{"formula": "LaMg6Sn2", "sg": "P4/mmm", "xc": "r2SCAN", "average volume per atom [A^3/atom]": 24.9}
{"formula": "C8H7N3O", "sg": "No. 14", "xc": "r2SCAN+rVV10", "average volume per atom [A^3/atom]": 9.3}
{"formula": "YScPdAu", "sg": "Amm2", "xc": "r2SCAN", "average volume per atom [A^3/atom]": 21.3}
{"formula": "Y3ZrSb4", "sg": "No. 13", "xc": "r2SCAN+rVV10", "average volume per atom [A^3/atom]": 28.1}
{"formula": "Ag10Ge4O13", "sg": "No. 2", "xc": "r2SCAN", "average volume per atom [A^3/atom]": 14.4}
{"formula": "Ca2CuAu6", "sg": "No. 164", "xc": "r2SCAN", "average volume per atom [A^3/atom]": 19.8}
{"formula": "Pd6ScO8", "sg": "No. 225", "xc": "r2SCAN", "average volume per atom [A^3/atom]": 14.2}
{"formula": "Rb6PuO6", "sg": "No. 148", "xc": "r2SCAN+U", "average volume per atom [A^3/atom]": 21.5}
{"formula": "MgPdAu", "sg": "P63/mmc", "xc": "r2SCAN", "average volume per atom [A^3/atom]": 16.4}
{"formula": "Y2Pd2Ag3", "sg": "C2/m", "xc": "r2SCAN", "average volume per atom [A^3/atom]": 20.2}
{"formula": "La6AuIn3", "sg": "Pnnm", "xc": "r2SCAN", "average volume per atom [A^3/atom]": 32.5}
{"formula": "Ca4BiO(PO4)3", "sg": "No. 11", "xc": "r2SCAN", "average volume per atom [A^3/atom]": 12.7}
{"formula": "TaV2Ge6", "sg": "C222", "xc": "r2SCAN", "average volume per atom [A^3/atom]": 15.0}
{"formula": "LiTl2HgBr5", "sg": "Cmc21", "xc": "r2SCAN+rVV10", "average volume per atom [A^3/atom]": 29.7}
{"formula": "Ba8IrZn2", "sg": "No. 12", "xc": "r2SCAN+rVV10", "average volume per atom [A^3/atom]": 49.8}
{"formula": "MgHf2Ag", "sg": "P4mm", "xc": "r2SCAN", "average volume per atom [A^3/atom]": 20.6}
{"formula": "ZrMnRh4Zn2", "sg": "No. 123", "xc": "r2SCAN", "average volume per atom [A^3/atom]": 14.4}
{"formula": "Y6Pd2S", "sg": "No. 14", "xc": "r2SCAN", "average volume per atom [A^3/atom]": 26.5}
{"formula": "YCuGe3", "sg": "P2/m", "xc": "r2SCAN", "average volume per atom [A^3/atom]": 18.7}
{"formula": "C10H20I8S4", "sg": "P-1", "experimental value": "volume = 16.38 Å³/atom (150 K, diffraction)", "xc": "r2SCAN+rVV10", "average volume per atom [A^3/atom]": 16.1}
{"formula": "CrFe2Ni", "sg": "Cmm2", "xc": "r2SCAN", "average volume per atom [A^3/atom]": 11.3}
{"formula": "KAgPb2I6", "sg": "R3", "xc": "r2SCAN+rVV10", "average volume per atom [A^3/atom]": 41.1}
{"formula": "Sr2SnS5", "sg": "P21212", "xc": "r2SCAN", "average volume per atom [A^3/atom]": 24.2}
{"formula": "Na3PuI6", "sg": "No. 5", "xc": "r2SCAN+rVV10", "average volume per atom [A^3/atom]": 38.1}